Calculated properties

| Crystal | Symmetry | Case | Functional | Remark | Result | expt. |
|---|---|---|---|---|---|---|
| tetragonal CoMg2H5 | - | - | r2SCAN + SOC | The undoped crystal's own electrons and holes change the coefficient by 10 μV/K or more up to 10¹⁹ per cm³ at 600 K and up to 10²⁰ at 900 K, and the second set's often at heavier doping and lower temperature too. Those values, of which some even have their sign reversed, hang on the gap, and on giving electrons and holes the same relaxation time. r2SCAN usually makes a gap too narrow. HSE06 gives these bands a gap of 1.32 eV | undoped Seebeck coefficient with scattering by density of states (300 K) -607 μV/K; undoped Seebeck coefficient with scattering by density of states (600 K) -331 μV/K; undoped Seebeck coefficient with scattering by density of states (900 K) -244 μV/K | - |
| calcium bismuth oxide CaBiO3 | R3 | temp. 600 K | r2SCAN | - | lattice thermal conductivity 1.9 W/(m K); isotopically pure lattice thermal conductivity 1.9 W/(m K); lattice thermal conductivity in 100 nm grains 1.6 W/(m K); lattice thermal diffusivity 0.73 mm²/s; isochoric heat capacity 2.66 MJ/(m³ K); heat capacity weighted anharmonic linewidth percent of frequency 6.9 | - |
| strontium yttrium gold selenide SrYAuSe3 | P21/m | conduction electrons | r2SCAN + SOC | The undoped crystal's own electrons and holes change the coefficient by 10 μV/K or more up to 10¹⁸ per cm³ at 600 K and up to 10¹⁹ at 900 K, and the second set's often at heavier doping and lower temperature too. Those values hang on the gap, and on giving electrons and holes the same relaxation time. r2SCAN usually makes a gap too narrow. HSE06 gives these bands a gap of 0.91 eV | Seebeck coefficient at 300 K (doping 1e+18 per cm³) -379 μV/K; Seebeck coefficient at 300 K (doping 1e+19 per cm³) -202 μV/K; Seebeck coefficient at 300 K (doping 1e+20 per cm³) -82 μV/K | - |
| SnHgAg2Te2S2 | Fmm2 | - | r2SCAN+rVV10 | - | states at Fermi level with spin-orbit coupling 0.00 per eV per atom | - |
| palladium selenide PdSe2 | P21/c | - | r2SCAN+rVV10 | - | rms displacement along one axis at 0 K (Pd) 0.041 Å; rms displacement along one axis at 0 K (Se) 0.042 Å | - |
| magnesium beryllium tin phosphide MgBeSn2P4 | I-4 | - | r2SCAN | - | refractive indices for light polarised (across c) 3.030; refractive indices for light polarised (along c) 3.037 | - |
| orthorhombic perovskite TiNdO3 | - | temp. 600 K | r2SCAN+U | - | lattice thermal conductivity 3.1 W/(m K); isotopically pure lattice thermal conductivity 3.2 W/(m K); lattice thermal conductivity in 100 nm grains 2.6 W/(m K); lattice thermal diffusivity 0.99 mm²/s; isochoric heat capacity 3.16 MJ/(m³ K); heat capacity weighted anharmonic linewidth percent of frequency 4.6 | - |
| Ag6TiF12 | R-3 | - | r2SCAN | without LO-TO splitting | highest zone-center phonon 589 cm⁻¹ | - |
| cesium lutetium tungsten oxide CsLuW2O8 | P2/c | - | r2SCAN | - | rms displacement along one axis at 0 K (Cs) 0.048 Å; rms displacement along one axis at 0 K (Lu) 0.030 Å; rms displacement along one axis at 0 K (W) 0.029 Å; rms displacement along one axis at 0 K (O) 0.058 Å | - |
| calcium gallium oxide Ca3Ga2O6 | I4/mmm | - | r2SCAN | - | strongest infrared line 312 cm-1; strongest infrared line's intensity 2190 km/mol; total infrared intensity 7546 km/mol; highest polar longitudinal frequency 768 cm-1 | - |
| bismuth titanium oxide Bi2TiO5 | Cmc21 | - | r2SCAN | - | elastic constant (C11) 89.2 GPa; elastic constant (C12) 43.2 GPa; elastic constant (C13) 8.5 GPa; elastic constant (C22) 99.1 GPa; elastic constant (C23) -3.6 GPa; elastic constant (C33) 83.4 GPa | - |
| YMn2O5 | Pbam | - | r2SCAN+U and HSE06 | - | highest polar longitudinal frequency 738 cm-1 | - |
| PtSnSe4 | C2/m | holes | HSE06 + SOC | - | highest power factor over relaxation time (300 K) 3.3 ×10¹⁰ W/(m K² s); highest power factor over relaxation time (600 K) 10 ×10¹⁰ W/(m K² s); highest power factor over relaxation time (900 K) 20 ×10¹⁰ W/(m K² s) | - |
| orthorhombic GaNdO3 | - | - | r2SCAN | - | rms displacement at 298 K (Nd, a) 0.069 Å; rms displacement at 298 K (Nd, b) 0.065 Å; rms displacement at 298 K (Nd, c) 0.067 Å; rms displacement at 298 K (Ga, a) 0.060 Å; rms displacement at 298 K (Ga, b) 0.058 Å; rms displacement at 298 K (Ga, c) 0.059 Å | - |
| C10H16O10Zn | P-1 | conduction electrons | HSE06 + SOC | - | Seebeck coefficient at 900 K (doping 1e+18 per cm³) -723 μV/K; Seebeck coefficient at 900 K (doping 1e+19 per cm³) -524 μV/K; Seebeck coefficient at 900 K (doping 1e+20 per cm³) -326 μV/K; Seebeck coefficient at 900 K (doping 1e+21 per cm³) -125 μV/K | - |
| CuNiF4 | P21/c | - | r2SCAN+U | - | rms displacement at 298 K (F, a) 0.101 Å; rms displacement at 298 K (F, b) 0.109 Å; rms displacement at 298 K (F, c) 0.106 Å | - |
| CuAu-ordered GaAs0.5P0.5 | P-4m2 | conduction electrons | r2SCAN + SOC | - | highest power factor over relaxation time (300 K) 20 ×10¹⁰ W/(m K² s); highest power factor over relaxation time (600 K) 69 ×10¹⁰ W/(m K² s); highest power factor over relaxation time (900 K) 140 ×10¹⁰ W/(m K² s) | - |
| scandium selenide ScSe2 | C2/m | temp. 300 K | r2SCAN | - | frequency below which heat is carried in 100 nm grains (50%) 68 cm-1; frequency below which heat is carried in 100 nm grains (90%) 165 cm-1 | - |
| ordered GeSe0.2S0.8 | C2/m | - | r2SCAN + SOC | The undoped crystal's own electrons and holes change the coefficient by 10 μV/K or more up to 10¹⁸ per cm³ at 300 K, up to 10¹⁹ at 600 K and up to 10¹⁹ at 900 K, and the second set's often at heavier doping and lower temperature too. Those values hang on the gap, and on giving electrons and holes the same relaxation time. r2SCAN usually makes a gap too narrow. HSE06 gives these bands a gap of 0.14 eV | undoped Seebeck coefficient (best conducting, 300 K) 42 μV/K; undoped Seebeck coefficient (best conducting, 600 K) 40 μV/K; undoped Seebeck coefficient (best conducting, 900 K) 40 μV/K; undoped Seebeck coefficient (second, 300 K) 45 μV/K; undoped Seebeck coefficient (second, 600 K) 42 μV/K; undoped Seebeck coefficient (second, 900 K) 39 μV/K | - |
| chromium uranium oxide CrUO4 | Pbcn | - | HSE06 | - | electronic permittivity 5.13; refractive index 2.26; birefringence 0.093; reflectance below the gap 0.150; electronic polarisability 10.2 Å³ per formula unit | - |
| titanium gallium nitride Ti2GaN | P63/mmc | - | r2SCAN | - | highest mode slope 4.4 cm-1/GPa; highest mode Gruneisen parameter 1.27; least Gruneisen parameter of modes from 50 cm-1 1.1; bulk modulus 172 GPa | bulk modulus 189 GPa (powder, synchrotron XRD in a diamond anvil cell to 50 GPa) |
| TiEuO3Cl | C2/m | - | r2SCAN and HSE06 | - | highest polar longitudinal frequency 796 cm-1 | - |
| CaZnGa3 intermetallic | I-4m2 | - | r2SCAN | - | highest phonon energy 32 meV | - |
| LaKP2S6 | P21/c | temp. 600 K | r2SCAN | - | median speed (heat carriers along the worst direction) 0.88 km/s; median lifetime (heat carriers along the worst direction) 4.9 ps | - |